DFT results

Q: What does r²SCAN+rVV10 give for NaAlP2O7 (sodium aluminium diphosphate) [P21/c, monoclinic]?
A: The volumetric mass density is 2.94 g cm⁻³, the decomposition energy (negative if stable) is 25 meV per atom and the E_coh per atom is 5.61 eV atom⁻¹.
In experiments on NaAlP2O7 (phase not stated), the density is 3.103 g/cm³ (monoclinic, X-ray density).

Q: What does r²SCAN, averaged at 300 K give for ThTeO5 [Immm, orthorhombic]?
A: The average hole effective mass is 3.53 m_0.

Task: estimate the r2SCAN result for ScHfZr2 [P-6m2, hexagonal].
Answer: net magnetization 0.00 Bohr magnetons per atom

Q: What does HSE06 give for rhombohedral chromium sesquisulfide?
A: The calculated smallest valence-to-conduction band separation at the same k-point is 1.40 eV.
Experimentally, Cr2S3 (R-3) has a band gap of 0.98 eV (powder, UV-Vis absorption).

Q: What does r2SCAN give for Li2MgGe3 [I41/amd, tetragonal]?
A: The net magnetization is 0.00 Bohr magnetons per atom.

Task: estimate the PBEsol result for KNa2S [P-3m1, trigonal].
Answer: intrinsic resistivity at 300 K 17.4 micro-ohm cm

Task: estimate the r²SCAN, with a core hole result for NdNi4Al [Cmmm] (element: Ni).
Answer: mean Ni 2p3/2 core-level binding energy from core-hole calculations 852.27 eV and largest Ni 2p3/2 core-level shift between any two sites 0.03 eV

Task: estimate the isotropic Eliashberg theory in r²SCAN result for CaRu2Si2 [I4/mmm, tetragonal].
Answer: superconducting critical temperature Tc from the isotropic Eliashberg equations 0.0 K

Task: estimate the r2SCAN result for Y2AlSi2 [Immm, orthorhombic].
Answer: ρph(300 K) along the best-conducting direction (r2SCAN) 16.73 micro-ohm cm, maximum-to-minimum directional resistivity ratio from the r²SCAN functional 2.43, Ziman resistivity ρe-ph at T = 77 K (r²SCAN) 2.74 micro-ohm cm, r2SCAN phonon-limited TCR at 300 K 0.392 % per K, electron momentum relaxation time at 300 K (Drude model) 11.7 fs and plasma energy ħω_p (r2SCAN) 4.03 eV

Task: estimate the r2SCAN result for Ni6Be2H3 [P4/mmm, tetragonal].
Answer: formation energy -0.17 eV atom⁻¹

Task: estimate the optB86b-vdW result for SbI2F6 [Fmmm].
Answer: net magnetization 0.00 Bohr magnetons per atom

Task: estimate the r²SCAN, intrinsic part, bands filled at 300 K result for Pd2PtH2 [Immm, orthorhombic].
Answer: σSH (r2SCAN) 824 ħ/e S/cm and r²SCAN intrinsic SHC for a spin current polarized along its flow direction 112 ħ/e S/cm

Q: What does r2SCAN give for CaCd(SeCN)4 [P-1, triclinic]?
A: The volumetric mass density is 3.05 g cm⁻³, the decomposition energy (negative if stable) is 370 meV per atom and the E_coh per atom is 4.57 eV atom⁻¹.

Q: What does r2SCAN give for LiInSb [F-43m, cubic]?
A: The width of the spectral range with hyperbolic behavior is 0.00 eV, the CIE 1976 a,b chroma is 8, the lightness L* is 84, the colour coordinate a* is 4, the CIE b* is -7 and the minimum plasma frequency over polarization directions is 6.97 eV.

Q: What does r²SCAN, of the electrons alone, at long wavelengths give for BaCdO2 [Pnma]?
A: The index of refraction (n) is 2.160 and the Δn is 0.023.

Task: estimate the PBEsol result for Li2Zr2NbN4 [R-3m].
Answer: volume per atom 10.4 Å³/atom

Task: estimate the r2SCAN result for K2NiF4-type calcium orthogermanate [I4/mmm, tetragonal].
Answer: total (electronic + ionic) dielectric constant 20.8

Q: What does r2SCAN give for AgWO3 [Pm-3m, cubic]?
A: The formation energy is -1.61 eV atom⁻¹.

Task: estimate the a calculation of effective masses (r²SCAN on HSE06's structure, without spin-orbit coupling) result for KNa2BN2 [I4/mmm, tetragonal].
Answer: hole effective mass in the lightest direction 2.66 m_0, maximum eigenvalue of the hole effective-mass tensor 2.86 m_0, energy separation to the next band at the valence band maximum 0.33 eV, min[E_CB2(k) − E_CB1(k)] for k near the CBM (r2SCAN) 2.33 eV and minimum VB1–VB2 splitting over states near the VBM 0.00 eV

Task: estimate the r²SCAN+rVV10 result for KSb [P212121, orthorhombic].
Answer: calculated band gap 0.90 eV
Measurements on KSb (P21/c) find a band gap of 0.9 eV.

Q: What does r²SCAN+D4, averaged at 300 K give for Hg(SeCN)2 [P21/c]?
A: The average hole effective mass is 1.36 m_0.

Task: estimate the r²SCAN+rVV10 result for CsBrF6 (cesium hexafluorobromate) [R-3, rhombohedral].
Answer: calculated smallest valence-to-conduction band separation at the same k-point 4.30 eV

Task: estimate the r2SCAN result for K3ReH6 [Fm-3m, cubic].
Answer: largest atomic magnetic moment 0.68 Bohr magnetons, magnetization 0.00 T and energy advantage of parallel spin alignment over the best alternative arrangement -135 meV per magnetic atom

Task: estimate the HSE06 result for anti-Ruddlesden-Popper Ca4Sb2O [I4/mmm, tetragonal].
Answer: calculated band gap 1.54 eV